LiAs (P21/c): calculated and measured properties

Density: calculated: r²SCAN+rVV10 3.82 g/cm³; DFT (r2SCAN) 3.76 g/cm³; DFT-PBEsol 3.848 g/cm³ | measured: 3.77 g/cm³ (monoclinic, X-ray)
Volume: calculated: the RPA on the volume (on r²SCAN's orbitals) 17.89 Å³/atom; DFT-PBEsol 17.66 Å³/atom; DFT (LDA) 16.92 Å³/atom; r²SCAN+rVV10 17.8 Å³/atom; WC 17.84 Å³/atom; PET-MAD-S 1.6 (machine-learned potential) 18.05 Å³/atom; DFT (r2SCAN) 18.09 Å³/atom | measured: 18.01 Å³/atom (diffraction)